Computed values

natisite-type Li2TiGeO5 by BLYP => a-axis length 6.704 angstrom, unit-cell edge length c 4.579 angstrom [observed: a = 6.611, c = 4.437 Å (X-ray powder diffraction)]
monoclinic hafnium(IV) oxide by AM05 => calculated Eg^dir 4.05 eV [observed: smallest direct gap = 5.61 eV (monoclinic, powder, 300 K, diffuse reflectance)]
monoclinic ZnB12O14(OH)10 in P21/c, no. 14 by r²SCAN0 => calculated band gap 9.04 eV
full-Heusler Ni2HfSn by optB88-vdW => cell volume per atom 15.4 Å^3/atom [observed: volume = 15.19 Å³/atom (diffraction)]
B2 YAu in Pm-3m by DFT-r2SCAN => formation energy per atom -0.92 eV per atom
zinc-blende CuCl in F-43m by LAK => formation energy per atom -0.74 eV per atom [observed: formation enthalpy = -137.2 kJ/mol (nantokite, 298 K)]
Os in P63/mmc by DFT-r2SCAN => elastic stiffness constant C33 889 GPa, elastic stiffness constant C44 274 GPa, elastic stiffness constant C66 273 GPa [observed: C33 = 819.9 GPa (single crystal, 300 K), C44 = 259.2 GPa (single crystal, 300 K), C66 = 268 GPa (single crystal)]
monoclinic NaV2O4 in C2/c, no. 15 by vdW-DF2 => formation energy per atom -2.52 eV per atom